DFT results

| Compound | Space group | Case | Method | Theoretical band gap [eV] | lab value |
|---|---|---|---|---|---|
| gamma′-GaSe | R-3m | sheet, 3 layers | PBEsol+D3(BJ) | 1.08 | GaSe (monolayer, P-6m2): band gap = 3.5 eV (monolayer, film, scanning tunnelling spectroscopy) |